Simulation summary

Crystal & Space group & System & Functional & Result & lab value \\
\hline
Sc2TiO5 & Cmcm & +2.4% biaxial strain in the (001) plane, other dimensions held & SOGGA11 & theoretical smallest direct gap 3.267 eV & - \\
AsMg$_2$Na$_2$P & No. 115 & - & HSEsol & theoretical smallest direct gap 1.940 eV & - \\
C$_{10}$H$_6$S$_2$ & No. 2 & at 1 GPa & GW (G0W0 from r²SCAN) & theoretical smallest direct gap 4.298 eV & - \\
Fr$_8$HfTe$_8$Zr & No. 38 & - & HSE06 & theoretical smallest direct gap 2.929 eV & - \\
Ba$_2$F$_6$Zn & No. 139 & - & HLE16 & theoretical smallest direct gap 7.789 eV & - \\
AlAs$_3$GaIn$_3$P$_2$ & No. 6 & -2.4% uniaxial strain along [001] & SCAN+rVV10 & theoretical smallest direct gap 0.634 eV & - \\
CsGe$_2$KP$_2$ & No. 156 & - & SCAN0 & theoretical smallest direct gap 1.941 eV; median energy of the optical transitions 5.270 eV & - \\
SiO2 & P6222 & +1.2% uniaxial strain along [0001] & HSE06 & theoretical smallest direct gap 7.637 eV; energy relative to the unstrained cell 0.671 meV/atom; uniaxial stress, positive in tension 1.327 GPa & unstrained SiO2 (P42/mnm): optical gap 8.75 eV (single crystal, 290 K, optical absorption threshold) \\
NbCl5 & P63/mmc & - & MS0 & theoretical smallest direct gap 3.150 eV & NbCl5 (C2/m): band gap 2.7 eV \\
MgS & No. 63 & - & HSE06 & theoretical smallest direct gap 4.207 eV & - \\
BInN$_2$ & No. 160 & on the lattice of GaBN2 & HSE06@PBE & theoretical smallest direct gap 2.821 eV & - \\
Cu2ZnSiS4 & Ama2 & - & r²SCAN0 & theoretical smallest direct gap 3.381 eV & Cu2ZnSiS4 (wurtz-stannite, Pmn21): smallest direct gap 3.48 eV (single crystal, E parallel to c, extrapolated to 0 K, piezoreflectance) \\